How well do first-principles methods describe GdIn (P4/mmm)?

### Volume
| source | value | notes |
|---|---|---|
| r²SCAN | 26.9 Å³/atom | calculated |
| lab | 26.70 Å³/atom | diffraction |